Calculated properties

Q: What does PBE+D3 give for marcasite-type FeSe2 (Pnnm, #58)?
A: The bulk modulus is 131 GPa.
Experimentally, it has a bulk modulus of 121.6 GPa (marcasite-type orthorhombic, single crystal, 300 K, single-crystal X-ray microdiffraction in diamond anvil cell).

Task: estimate the r2SCAN0 result for Ti2Na2Sb2O (I4/mmm, #139).
Answer: lattice constant a 4.207 Å and lattice constant c 16.336 Å
Experimentally, it has a = 4.153, c = 16.56 Å (diffraction).

Task: estimate the r2SCAN result for monoclinic double perovskite NbInSr2O6.
Answer: volume 13.4 Å³/atom
In the lab, it shows a volume of 13.35 Å³/atom (diffraction).

Task: estimate the revPBE result for α-Hf.
Answer: volume 23.0 Å³/atom
Experiment gives Hf (P63/mmc) a volume of 22.35 Å³/atom (diffraction).

Task: estimate the HSE06 result for Ba2YGaTe5 (Cmc21) (on the r2SCAN+rVV10 structure).
Answer: calculated least direct gap 1.08 eV
In experiments on it, the band gap is 1.08 eV (powder, diffuse reflectance).

Q: What does r2SCAN, at 300 K with vibrations give for C15 Cr2Zr (Fd-3m, #227)?
A: The volume is 16.9 Å³/atom.
Experimentally, it has a volume of 15.65 Å³/atom (diffraction).

Task: estimate the PBE result for KH (Fm-3m, #225).
Answer: energy of formation -0.20 eV/atom
When it is measured, the formation enthalpy is -13.6 kcal/mol, or -0.295 eV/atom (298 K).

Task: estimate the r2SCAN+D3 result for PtZr (Cmcm, #63).
Answer: energy of formation -1.20 eV/atom
Experiment gives it a formation enthalpy of -190 kJ/mol, or -0.99 eV/atom.

Q: What does r2SCANh give for EuKSiS4 (P21, #4)?
A: The lattice constant a is 6.539 Å, the lattice constant b is 6.702 Å, the lattice constant c is 8.591 Å and the cell angle β is 107.25 degrees.

Q: What does RPBE give for La2Ti2O7 (P21)?
A: The electronic permittivity is 5.28.

Q: What does HSE06 give for CuBaSF (P4/nmm, #129) (at the r²SCAN equilibrium geometry)?
A: The calculated band gap is 2.76 eV.
In experiments on it, the band gap is 3.2 eV (optical measurement).

Q: What does RPBE give for alpha-Ti?
A: The volume is 17.9 Å³/atom.
When it is measured, the volume is 17.64 Å³/atom (diffraction).